| formula | space group | method | remark | result | measured |
|---|---|---|---|---|---|
| beta-LiGaO2 | - | B3LYP | - | lattice constant a 5.439 Å; lattice constant b 6.387 Å; lattice constant c 5.061 Å | a = 5.406, b = 6.38, c = 5.013 Å (beta, orthorhombic, Pna2_1 setting, X-ray powder diffraction, on the paper's own axes) |
| CsCl-type LaAg | Pm-3m | DFT-PBEsol | - | lattice constant a 3.752 Å | a = 3.814 Å (CsCl type, polycrystal, 298 K, X-ray diffraction) |
| A15 Cr3Ga | - | r2SCAN-L | - | lattice constant a 4.574 Å | a = 4.645 Å (Cr3Si type) |
| titanite (CaTiSiO5) | C2/c | vdW-DF2 | - | lattice constant a 6.707 Å; lattice constant b 8.871 Å; lattice constant c 7.176 Å; cell angle β 114.03 degrees | - |
| KAg2PS4 | I-42m | vdW-DF2 | - | lattice constant a 6.877 Å; lattice constant c 8.472 Å | a = 6.598, c = 8.155 Å (single crystal, 293 K, single-crystal X-ray diffraction) |
| PbF2 | Fm-3m | r2SCANh | - | lattice constant a 5.913 Å | a = 5.939 Å (powder XRD) |
| B2 TiRu | - | revTPSS | - | lattice constant a 3.054 Å | a = 3.06 Å (CsCl type) |
| LuAu2 | I4/mmm | rev-vdW-DF2 | - | lattice constant a 3.651 Å; lattice constant c 8.917 Å | a = 3.623, c = 8.875 Å (MoSi2 type) |
| orthorhombic ZnSiN2 | - | DFT-PBE | - | lattice constant a 5.282 Å; lattice constant b 6.306 Å; lattice constant c 5.070 Å | a = 5.246, b = 6.28, c = 5.022 Å (powder XRD, on the paper's own axes) |
| MgO | - | vdW-DF3-opt2 | - | lattice constant a 4.222 Å | a = 4.212 Å (powder, 298 K, fine-grained sample, X-ray camera) |
| BaHgS2 | Pmc21 | vdW-DF2 | - | lattice constant a 4.353 Å; lattice constant b 14.956 Å; lattice constant c 7.604 Å | a = 4.217, b = 14.409, c = 7.335 Å (296 K, diffraction, on the paper's own axes) |
| Ag8GeS6 | Pna21 | B3LYP | it relaxed far from the starting structure | lattice constant a 15.578 Å; lattice constant b 7.861 Å; lattice constant c 11.002 Å | a = 15.147, b = 7.469, c = 10.584 Å (powder X-ray diffraction, on the paper's own axes) |
| Sn2P2Se6 | P21/c | revPBE | it relaxed far from the starting structure | lattice constant a 7.022 Å; lattice constant b 8.133 Å; lattice constant c 12.399 Å; cell angle β 122.75 degrees | a = 6.81, b = 7.679, c = 11.706 Å (diffraction structure determination, on the paper's own axes) |
| YCrO4 | I41/amd | hybrid DFT (HSE06) | - | lattice constant a 7.112 Å; lattice constant c 6.216 Å | a = 7.112, c = 6.251 Å (diffraction) |
| Bi7O5F11 | C2 | optB86b-vdW | - | lattice constant a 13.519 Å; lattice constant b 5.546 Å; lattice constant c 9.219 Å; cell angle β 95.81 degrees | a = 13.524, b = 5.529, c = 9.189 Å (293 K, powder X-ray diffraction, on the paper's own axes) |
| Na2Ga2GeS6 | Fdd2 | hybrid DFT (HSE06) | - | lattice constant a 12.574 Å; lattice constant b 22.770 Å; lattice constant c 7.416 Å | a = 12.405, b = 22.73, c = 7.274 Å (single crystal, 293 K, single-crystal X-ray diffraction, on the paper's own axes) |
| zinc-blende AlP | F-43m | DFT-PBEsol | - | lattice constant a 5.471 Å | a = 5.451 Å (sphalerite, 298 K) |
| Rb2CuVS4 | Fddd | revTPSS | - | lattice constant a 5.394 Å; lattice constant b 13.534 Å; lattice constant c 23.817 Å | a = 5.448, b = 13.31, c = 23.431 Å (X-ray diffraction, on the paper's own axes) |
| C15 LuRh2 | Fd-3m | r2SCAN+rVV10 | - | lattice constant a 7.387 Å | a = 7.412 Å (C15 Cu2Mg type) |
| hcp Co | P63/mmc | rVV10 | - | lattice constant a 2.504 Å; lattice constant c 4.049 Å | a = 2.51, c = 4.09 Å (hcp, 298 K) |
| Ta4AlC3 | P63/mmc | PBE0 | - | lattice constant a 3.120 Å; lattice constant c 24.090 Å | a = 3.087, c = 23.7 Å (β (413 MAX phase)) |
| Sr2CaWO6 | P21/c | DFT-PBE | - | lattice constant a 5.795 Å; cell angle β 125.19 degrees | a = 5.77, b = 5.854 Å (powder X-ray diffraction, on the paper's own axes) |
| spinel ZnCo2O4 | - | BEEF-vdW | - | lattice constant a 8.200 Å | a = 8.124 Å (spinel) |
| ZnS2 | Pa-3 | HSEsol | - | lattice constant a 5.892 Å | a = 5.954 Å (pyrite, synthesized under high pressure) |
| DyCuGe | P63mc | PBE0 | - | lattice constant a 4.256 Å; lattice constant c 7.199 Å | a = 4.231, c = 7.179 Å (polycrystal, 300 K, powder XRD) |
| Li2BeF4 | R-3 | DFT (LDA) | - | lattice constant a 13.020 Å; lattice constant c 8.703 Å | a = 13.281, c = 8.888 Å (X-ray diffraction) |
| Cs2Ba3(P2O7)2 | P212121 | LAK | - | lattice constant a 9.044 Å; lattice constant b 9.640 Å; lattice constant c 18.842 Å | a = 9.017, b = 9.606, c = 18.689 Å (296 K, diffraction, on the paper's own axes) |
| cristobalite-type BPO4 | - | BEEF-vdW | - | lattice constant a 4.398 Å; lattice constant c 6.706 Å | a = 4.345, c = 6.641 Å (powder, 295 K, X-ray diffraction) |
| defect chalcopyrite HgGa2S4 | I-4 | rVV10 | - | lattice constant a 5.613 Å; lattice constant c 10.377 Å | a = 5.507, c = 10.23 Å (tetragonal) |
| CsCl-type NiGa | - | HSE06+D3 | - | lattice constant a 2.841 Å | a = 2.886 Å (diffraction) |
| CuFeS2 | I-42d | MS2 | - | lattice constant a 5.262 Å; lattice constant c 10.361 Å | a = 5.25 Å (chalcopyrite, 298 K) |
| ferberite (FeWO4) | P2/c | DFT (r2SCAN) | - | lattice constant a 4.692 Å; lattice constant b 5.690 Å; lattice constant c 4.953 Å; cell angle β 89.56 degrees | a = 4.742, b = 5.722, c = 4.971 Å (synchrotron powder XRD, on the paper's own axes) |